Calculated properties

Q: What does PBE give for PtNi3In4 [R3]?
A: The theoretical density is 10.23 g/cm³, the nearest-neighbor distance averaged over all atoms is 2.666 Å, the lattice constant a is 7.376 Å, the cell length c is 8.579 Å and the avg. NN distance at the In site (13 neighbors) is 2.956 Å.

Q: What does LDA give for MgZrSb2 [R-3m] (keeping the MgZrBi2 lattice)?
A: The density of states N(E) averaged over approximately E_F ± 0.2 eV is 0.381 states/eV per atom and the mean carrier speed at the Fermi energy is 5.103 10⁵ m/s.

Q: What does PBE+D3(BJ) give for Ge2SiN4 [Cc]?
A: The calculated minimum direct energy gap is 2.567 eV.

Task: estimate the PBEsol result for NaCl-type SnS.
Answer: theoretical density 5.308 g/cm³, nearest-neighbor distance averaged over all atoms 2.868 Å, lattice constant a 5.735 Å and avg. NN distance at the S site (6 neighbors) 2.868 Å
Experimentally, SnS (Fm-3m) has a = 5.8 Å (diffraction). Experimentally, SnS (orthorhombic, Pnma) has a density of 5.08 g/cm³.

Q: What does PBEsol give for rhombohedral BiAlO3 [R3c] (+2.4% strain along the [0001] axis, no transverse cell relaxation)?
A: The calculated minimum direct energy gap is 2.992 eV.

Task: estimate the HSE06 result for TiO2-II [Pbcn].
Answer: calculated E_gap 4.03 eV
As measured, TiO2 (Pbcn) has a band gap of 3.18 eV (powder, nanostructure, valence-loss EELS and UV-VIS diffuse reflectance).

Task: estimate the r2SCAN result for ordered PbHf0.5Ti0.5O3 [P4mm] (+0.75% equibiaxial strain in (100)).
Answer: calculated minimum direct energy gap 3.342 eV

Q: What does PBE give for Si2GeSn [P3m1] (-2% biaxial strain in the (0001) plane)?
A: The lowest ω_opt(Γ) (< 0 if imaginary) is 56.32 cm^-1.

Q: What does PBEsol+D3(BJ) give for BaAl2 [Fd-3m]?
A: The bulk modulus B_0 is 52 GPa.

Q: What does rev-vdW-DF2 give for ordered CuGeSe1.5Te0.5 [Pm] (keeping the Sn2Ge2Se3Te lattice)?
A: The density of states N(E) averaged over approximately E_F ± 0.2 eV is 0.511 states/eV per atom.

Task: estimate the SCAN result for ordered W0.5Mo0.5 [Cmmm].
Answer: formation energy per atom -0.01 eV per atom

Task: estimate the PBE result for VW2Si6 [Fmmm].
Answer: lattice constant a 4.540 Å, b 7.861 Å, cell length c 13.60 Å, theoretical density 8.036 g/cm³ and nearest-neighbor distance averaged over all atoms 2.596 Å